Simulation summary

CrHf$_2$N$_5$Nb$_2$ (I4/mmm, No. 139) ((001) in-plane biaxial strain of -2.4%) was studied in PET-OMat-S (machine-learned potential), where its mean atomic volume equals 10.6 Å³ per atom. Co$_3$Pd$_2$ (I4/mmm, No. 139) (ferromagnetic) was studied in LDA, where its density of electronic states g(E) within roughly 0.4 eV on either side of the Fermi level equals 1.087 states/eV per atom, its spin polarization P close to the Fermi level equals -65.13 % and its highest spin moment of any atom equals 1.896 μ_B. Within SevenNet-0 (machine-learned potential), GeIrNiSi (Pm, No. 6) (remark: doubtful: it relaxed to a cell whose proportions differ from the given one's by over 8%) is found to have a G$_H$ of 38.89 GPa, a Hill Young's modulus E$_H$ of 108.5 GPa, a Poisson's ratio from the Hill-averaged bulk and shear moduli of 0.396, an aggregate compressional wave velocity V$_P$ of 4.646 km s⁻¹, a polycrystalline shear wave velocity of 1.931 km s⁻¹ and a θ$_D$^el of 269.9 K. tetragonal rutile tin dioxide ((001) in-plane biaxial strain of +1.6%) was studied in PBEsol, where its strain energy equals 5.026 meV atom⁻¹ and its mean in-plane stress σ$_∥$ (positive = tensile) equals 4.344 GPa. NiSeSn (P2$_1$3, No. 198) was studied in MACE-MPA-0 (machine-learned potential), where its aggregate compressional wave velocity V$_P$ equals 4.311 km s⁻¹, its polycrystalline shear wave velocity equals 2.245 km s⁻¹ and its θ$_D$^el equals 280.7 K. Within PBE+D3(BJ), B$_5$P$_6$Sb (Amm2, No. 38) (constrained to the AlB$_5$P$_6$ lattice) is found to have a mean distance to the closest neighbouring atom of 1.874 Å and a ⟨d⟩ from the Sb site to its 3 NNs of 2.289 Å. orthorhombic SRO (uniaxial [001] strain of -1%) was studied in PBEsol, where its d$_{max}$ from O to its first coordination shell equals 1.984 Å and its mean lateral strain ε$_{lat}$ equals 0.386 %. Within PBEsol, silver ferrite (R$\bar{3}$m, No. 166) (uniaxial [1$\bar{1}$00] strain of +1.5%) is found to have a mean atomic volume of 10.8 Å³ per atom. In experiments on unstrained AgFeO2 (R-3m), the volume is 12.39 Å³/atom (diffraction).